Calculated properties

[r2SCAN+rVV10] K2PdNiH6 (#164), Al_Ni, 1 of 6 replaced (remark: doubtful): net spin magnetisation per cell = 0.865 Bohr magnetons, maximum atom-resolved spin moment = 0.222 Bohr magnetons
[HSE06] A15 V3Au: electronic DOS in a window of about ±0.4 eV centered on the Fermi energy = 0.833 states/eV per atom
[rev-vdW-DF2] BiInTe3 (Cm): volume per atom = 33 Å³/atom
[PBEsol] Al2B4N5As (#146), Ge_Al (site 2 of 2), 1 of 8 replaced (remark: doubtful: the moment doesn't fit the electron count, so bands are partly filled on this k-mesh): net spin magnetisation per cell = 0.558 Bohr magnetons, maximum atom-resolved spin moment = 0.023 Bohr magnetons
[r2SCAN] PtPd4Bi (#12): minimum nearest-neighbour distance = 2.819 Å
[r2SCAN+D3(BJ)] Rb2MgClBr3 (#71), (1 0 0)-oriented surface, 12.5-Å-thick slab: ionization potential (IP) = 5.8 eV
[HSE06] Y2ScRh3 (#65), (0 1 0)-oriented surface, 14.1-Å-thick slab: theoretical band gap E_g = 0.0 eV
[HSE06] Sr2IrGa2 (#12), (0 1 0)-oriented surface, 4.3-Å-thick slab: theoretical band gap E_g = 0.0 eV
[WC] BaHg2 (#74), (1 1 0)-oriented surface, 6.5-Å-thick slab: surface energy γ = 1.1 J/m²
[rev-vdW-DF2] gallium(II) sulfide (#12): theoretical band gap E_g = 1.6 eV [measured: GaS (beta polytype, hexagonal, P63/mmc): band gap = 2.53 eV (300 K, photomodulated reflectance)]
[rVV10] As2S2Se (#14), 2D sheet, N = 2 layers: effective mass of electrons = 1.14 m_0
[PET-OMAD-S (machine-learned potential)] HfTa2C2 (#71): lowest zone-centre optic mode frequency (negative when imaginary) = 140.9 cm^-1